Calculated properties

DFT (r2SCAN) run on YSc2O4 in Cmcm finished: volume = 11.8 Å³/atom
r2SCAN+U run on Nb3V3O8 in Cm finished: volume = 11.2 Å³/atom
r2SCAN+rVV10 run on SnAg2Cu2 in R-3m finished: volume = 15.7 Å³/atom
DFT (r2SCAN) run on Pb2Sb2O7 in P3121 finished: volume = 14.0 Å³/atom [expt.: Pb2Sb2O7 (Fd-3m): volume = 12.78 Å³/atom (diffraction)]
DFT (r2SCAN) run on CuAsTeSe in P21/m finished: volume = 24.2 Å³/atom
r2SCAN+U run on CrIn2Cu3O6 in P63/mcm finished: volume = 12.8 Å³/atom
r2SCAN+rVV10 run on In2ScS4 in P1 finished: volume = 22.9 Å³/atom
DFT (PBEsol) run on Ga3Fe2N5 in I-4m2 finished: volume = 10.5 Å³/atom
r2SCAN+rVV10 run on ZnCdSiTe4 in I-4 finished: volume = 31.8 Å³/atom
DFT (r2SCAN) run on ScHf7Os8 in P4/mmm finished: volume = 17.0 Å³/atom
DFT (r2SCAN) run on MgLa2O4 in Cmce finished: volume = 13.7 Å³/atom
DFT (r2SCAN) run on Ag2SiS3 in Cmc21 finished: volume = 21.3 Å³/atom
r2SCAN+rVV10 run on GaAsSe in R-3m finished: volume = 24.9 Å³/atom
optB86b-vdW run on GaZn2Pt3 in Pmmm finished: volume = 14.5 Å³/atom
DFT (r2SCAN) run on Ca2Sr3Ge in P4132 finished: volume = 43.5 Å³/atom
DFT (r2SCAN) run on Ti4Al3Cs4BO16 in I-42m finished: volume = 18.6 Å³/atom
DFT (r2SCAN) run on MoReSi2 in P-6m2 finished: volume = 14.4 Å³/atom
DFT (r2SCAN) run on MoZnN2 in P63/mmc finished: volume = 9.8 Å³/atom
DFT (r2SCAN) run on K2Ge2S5·H2O in P1 finished: volume = 24.7 Å³/atom
DFT (r2SCAN) run on ZnAl2SiN4 in I-4 finished: volume = 10.3 Å³/atom
DFT (r2SCAN) run on K2GeH2 in P-1 finished: volume = 31.6 Å³/atom
hybrid DFT (HSE06) run on K3Zn7TlSn6Sb10 in R3c finished: volume = 30.8 Å³/atom
DFT (r2SCAN) run on CaHfNi2BiSb in P-4m2 finished: volume = 20.5 Å³/atom
r2SCAN+U run on MnNi3O4 in Cmmm finished: volume = 9.6 Å³/atom
DFT (r2SCAN) run on BiNiLa in F-43m finished: volume = 25.1 Å³/atom
DFT (r2SCAN) run on Sc18O4N13H in P4/mmm finished: volume = 11.3 Å³/atom
DFT (r2SCAN) run on AlMgCsF6 in Imma finished: volume = 14.1 Å³/atom
DFT (r2SCAN) run on La2NiRuO6 in P21/c finished: volume = 12.3 Å³/atom [expt.: volume = 12.28 Å³/atom (diffraction)]
r2SCAN+rVV10 run on GeNb2O6 in C2/c finished: volume = 12.5 Å³/atom
hybrid DFT (HSE06) run on B3O3N in R32 finished: volume = 21.9 Å³/atom
DFT (r2SCAN) run on PaSr2P3 in C2/m finished: volume = 26.9 Å³/atom
r2SCAN+rVV10 run on Al2Ga2CsSb3Te2 in P-4m2 finished: volume = 31.7 Å³/atom